Cr2AlC (R3m); r2SCAN+rVV10; calculated band gap 0.00 eV; vs observed: Cr2AlC (P63/mmc): band gap = 0 eV (a metal, no gap)
nickel indium tin antimonide (Ni4InSn2Sb) (No. 25); PET-OMat-S (machine-learned potential); bulk modulus 105 GPa
niobium nickel silicide (Nb2Ni3Si4) (No. 164); DFT (LDA) (remark: doubtful: it includes the strain energy of another functional's geometry); formation energy -0.33 eV per atom
Pb2Cu2Cr2TeS5 (No. 6); DFT (PBEsol); magnetic moment 0.50 μB per atom
intermetallic TaIr2In (No. 123); RPA@PBEsol (remark: doubtful: it includes the strain energy of another functional's geometry); formation energy -0.34 eV per atom
Cd4SSe2Te (No. 115); PET-OMAD-S+D3(BJ) (machine-learned potential); shear modulus (Hill average) 14.09 GPa; Young's modulus (Hill average) 38.95 GPa; elastic constant C11 80.06 GPa; elastic constant C12 37.11 GPa; elastic constant C13 49.33 GPa; elastic constant C33 63.44 GPa
C16H10O4S10 (No. 2); r2SCAN+D3(BJ); lattice constant a 8.068 Å; lattice constant b 9.288 Å; lattice constant c 14.67 Å; density 1.836 g/cm³; mean distance to the nearest neighbour 1.341 Å; shortest distance from C to its first shell of neighbours 1.084 Å; vs observed: a = 8.117, b = 9.283, c = 14.75 Å (single crystal, 110 K, single-crystal X-ray diffraction, on the paper's own axes)
Lu (P63/mmc), -0.75% uniaxial strain along [11-20]; r2SCAN+rVV10; calculated band gap 0.00 eV; vs observed: unstrained Lu (P63/mmc): band gap = 0 eV (a metal, no gap)
thallium lithium iridium chloride (TlLiIrCl6) (No. 149); hybrid DFT (HSE06); density of states within about 0.2 eV of the Fermi level 0.305 states/eV per atom
tantalum titanium selenide (TaTiSe4) (No. 10); HSE06+D3(BJ); calculated band gap 0.00 eV
intermetallic Sc2ZrTiCo4 (No. 123); DFT (r2SCAN) (remark: doubtful); density of states within about 0.2 eV of the Fermi level 0.387 states/eV per atom; spin polarisation near the Fermi level 58.54 %; largest spin moment on one atom 1.272 μB
Rb2TeCl4Br2 (No. 139), uniaxially strained by +1.6% along [110], zero transverse strain; hybrid DFT (HSE06); mean distance to the nearest neighbour 2.845 Å; shortest distance from Te to its first shell of neighbours 2.533 Å; longest distance from Te to its first shell of neighbours 2.699 Å
intermetallic V2CuAl2Ga (No. 139); PET-OMat-S (machine-learned potential); volume 14.0 Å³ per atom
intermetallic Ba2PtCu (No. 160), (0001) biaxial strain, ε = -1.5%; DFT (LDA); density of states within about 0.2 eV of the Fermi level 0.977 states/eV per atom; mean Fermi velocity 2.759 10⁵ m/s; energy relative to the unstrained cell 4.000 meV/atom; mean in-plane stress, positive in tension -1.264 GPa
CH3F (No. 14), at 4 GPa; rVV10; mean distance to the nearest neighbour 1.158 Å; shortest distance from F to its first shell of neighbours 1.435 Å; longest distance from F to its first shell of neighbours 1.435 Å
intermetallic Cu4FeAl5 (No. 123); OFR2; density of states within about 0.2 eV of the Fermi level 0.223 states/eV per atom
InGa7Se5S3 (P3m1); HSE06+D3; lattice constant a 3.731 Å; lattice constant c 32.56 Å; density 4.628 g/cm³; mean distance to the nearest neighbour 2.435 Å; shortest distance from Ga to its first shell of neighbours 2.374 Å; longest distance from Ga to its first shell of neighbours 2.622 Å
Ta7W (Cmmm), -1% uniaxial strain along [100]; PET-MAD-S 1.6 (machine-learned potential); volume 17.8 Å³ per atom
SiCl3 (No. 148); vdW-DF2; shear modulus (Hill average) 5.18 GPa; Young's modulus (Hill average) 13.66 GPa; elastic constant C11 26.80 GPa; elastic constant C12 8.86 GPa; elastic constant C13 4.16 GPa
tin bismuth hafnium oxide (SnBi2HfO6) (No. 146); DFT (PBEsol); static dielectric constant 60.7
tungsten molybdenum sulfide (WMo2S6), ultrathin sheet; DFT (PBEsol); calculated smallest direct gap 1.740 eV
In3Se2S (No. 156); r2SCAN+D3(BJ); calculated band gap 0.87 eV
gold tribromide (No. 14), fixed AuCl3 cell; HLE17; hole mass (harmonic mean over directions) 1.368 m_e
Al6Se5S (No. 156), (0001) biaxial strain, ε = +1.5%; EV93; calculated band gap 1.63 eV
Co3RuNi4Si4 (Cc); PBEsol+DMFT; largest lasting moment of a d shell in the paramagnet 0.343 μB; largest instantaneous moment of a d shell 1.430 μB; mass enhancement of the quasiparticles 1.466
intermetallic La12PdAuIn4 (No. 189), (0001) biaxial strain, ε = -1.5%; DFT (PBEsol) (remark: doubtful); energy relative to the unstrained cell 2.123 meV/atom
Ir2CuAl (P4/mmm); PBEsol+DMFT; calculated band gap 0.00 eV
C10H10O2S2 (No. 15), (010) biaxial strain, ε = +1.5%; rVV10; energy relative to the unstrained cell 0.449 meV/atom; mean in-plane stress, positive in tension 0.430 GPa
CaBe2Ge2-type YIr2Si2, [001] axis strained uniaxially by +2.4%; DFT (PBEsol); density of states within about 0.2 eV of the Fermi level 0.536 states/eV per atom; energy relative to the unstrained cell 4.982 meV/atom; uniaxial stress, positive in tension 4.180 GPa
Nb2MnIr2NiAl2 (No. 115); DFT (PBEsol); formation energy -0.54 eV per atom
Ti2FeIr2CuGa2 (No. 82); DFT (PBEsol); density of states within about 0.4 eV of the Fermi level 0.399 states/eV per atom; energy relative to the P-4m2 order with 100% unlike pairs 20.88 meV/atom
ZrNi2Si2 (I4/mmm); DFT (r2SCAN); density of states within about 0.2 eV of the Fermi level 0.542 states/eV per atom